formula & space group & system & theory & remark & result & experiment \\
\hline
MgCd$_{4}$S$_{5}$ & I$\bar{4}$, No. 82 & Al-for-Mg substitution (AlMg), under the most favorable growth conditions for the defect & r2SCAN+rVV10 with HSE06 band edges & - & formation energy for E$_{F}$ in the middle of the band gap -0.83 eV & - \\
V4O7 & P-1 & (001) surface, ending in O over VO & DFT (r2SCAN) & - & electron work function 4.32 eV & - \\
BaNi$_{2}$Si$_{2}$ & Cmcm, No. 63 & paired Ni-on-Si and Si-on-Ni antisites, charge: 0 & DFT (r2SCAN) & - & energy required to interchange two atoms on nearby lattice sites 2.38 eV & - \\
1T-TiS$_{2}$ & P$\bar{3}$m1, No. 164 & Nb-for-Ti substitution (NbTi), under the most favorable growth conditions for the defect & r2SCAN+rVV10 with HSE06 band edges & - & formation energy for E$_{F}$ in the middle of the band gap 0.29 eV & - \\
rocksalt KH & - & H diffusion via vacancies, charge state +1 & DFT (r2SCAN) & - & migration barrier for the shortest hop (4.00 Å) 0.43 eV & - \\
CaCuP & P6$_{3}$/mmc, No. 194 & O-for-P substitution (OP) & r2SCAN with HSE06 band edges & - & charge-state transition level (−/0) referenced to the VBM 0.26 eV; charge-state transition level (−/0) under the CBM 0.16 eV & - \\
CsPbPSe$_{4}$ & Pnma, No. 62 & (100) facet, Cs termination above Se & r2SCAN+rVV10 & - & azimuthally averaged tensile surface stress 0.1 N/m & - \\
TaVO$_{4}$ & C2/m, No. 12 & (001) facet, 2 O termination above VO & r2SCAN+U & - & surface relaxation Δz of the outer O atoms (relative to the slab center, outward positive) 0.00 Å & - \\
alpha-quartz SiO2 & P3221 & As on Si's site next to interstitial F & hybrid DFT (HSE06) & F_i can rearrange into a lower defect & binding energy E$_{b}$ for E$_{F}$ = E$_{v}$ + E$_{g}$/2 (positive means attraction) 1.85 eV; binding energy E$_{b}$ for neutral defects (positive means attraction) 4.25 eV & - \\
Mn$_{4}$OF$_{6}$ & P4$_{2}$/nmc, No. 137 & (100) facet, Mn$_{2}$OF$_{2}$ termination above 2 F, from the bulk band edges & hybrid DFT (HSE06) & - & E$_{vac}$ − E$_{VBM}$ 5.91 eV & - \\
Cu2PtCl6 & R-3 & - & r2SCAN+rVV10 & - & shortest Cu–Cl bond length 2.21 Å; shortest Pt–Cl bond length 2.36 Å & - \\
m-HfO$_{2}$ & - & complex formed by a Ca-for-Hf substitution and a Ba-for-Hf substitution (CaHf–BaHf) & DFT (r2SCAN) & the host may rearrange around Ba_Hf–Ca_Hf(+1); a lower state of Ba_Hf–Ca_Hf(+1) may be missing; the host may rearrange around Ba_Hf(+1); a lower state of Ba_Hf(+1) may be missing; the host may rearrange around Ca_Hf(0) & binding energy E$_{b}$ for $\mathrm{Ba_{Hf}}^{+}$ + $\mathrm{Ca_{Hf}}^{0}$ ⇌ ($\mathrm{Ba_{Hf}}$-$\mathrm{Ca_{Hf}}$)$^{+}$ (positive means attraction) 1.78 eV & - \\
clinoenstatite (MgSiO3) & P21/c & - & DFT (r2SCAN) & - & volume per atom 10.4 A^3/atom & volume 10.61 Å³/atom (diffraction) \\
cubic antiperovskite Sr$_{3}$BiN & - & N self-interstitial ($\mathrm{N_{i}}$) & r2SCAN+rVV10 with HSE06 band edges & - & number of unpaired electrons per defect of charge +1 2; number of unpaired electrons per defect of charge 0 1; number of unpaired electrons per defect of charge -1 0.00 & - \\
K3CaHP2O8 & C2/m & (100) surface, ending in O over K, from the bulk band edges & DFT (r2SCAN) & - & E$_{vac}$ − E$_{VBM}$ 7.12 eV & - \\
ZnRh$_{2}$O$_{4}$ spinel & - & Gd-for-Zn substitution (GdZn) & r2SCAN with HSE06 band edges & further charges may be stable & number of unpaired spins in the +1 charge state (4f electrons not counted) 0.00; number of unpaired spins in the 0 charge state (4f electrons not counted) 1 & - \\
Cu$_{2}$GaAlSe$_{4}$ & I$\bar{4}$, No. 82 & (110) facet, CuGaSe$_{2}$ termination above CuAlSe$_{2}$, from the bulk band edges & hybrid DFT (HSE06) & - & electron affinity χ 3.98 eV & - \\
Ba2Ni2Ga & R-3m & - & r2SCAN+rVV10 & - & magnetic moment on the barium atom 0.06 Bohr magnetons; magnetic moment on the nickel atom 0.07 Bohr magnetons & - \\
hexagonal Mn3Ge & P63/mmc & Ge and Mn on each other's sites, charge: 0 & DFT (r2SCAN) & - & energy required to interchange two atoms on nearby lattice sites 1.20 eV & - \\
Li$_{2}$HfO$_{3}$ & C2/c, No. 15 & O self-interstitial ($\mathrm{O_{i}}$), under the most favorable growth conditions for the defect & r2SCAN with HSE06 band edges & - & formation energy for E$_{F}$ in the middle of the band gap 2.39 eV & - \\
La6Bi5Te & C2/m & (010) surface, ending in La2Bi2 over La2Bi2 & r2SCAN+rVV10 & - & electron work function 3.38 eV & - \\
A-La$_{2}$O$_{3}$ & - & complex formed by a N-for-O substitution and a N-for-O substitution (NO–NO) & hybrid DFT (HSE06) & the host may rearrange around N_O–N_O(+8); N_O–N_O(+8) may not be converged; a level of N_O–N_O may be missing; shallow levels aren't counted & highest stable charge state 8 e & - \\
Zn$_{2}$Si$_{2}$As$_{3}$P & C2, No. 5 & (110) facet, a half-occupied layer of Zn termination above As & DFT (r2SCAN) & - & electron work function 4.90 eV & - \\
Pd$_{5}$GaAs & P4/mmm, No. 123 & (100) facet, Pd$_{2}$Ga termination above Pd$_{3}$As & DFT (r2SCAN) & - & electron work function 4.32 eV & - \\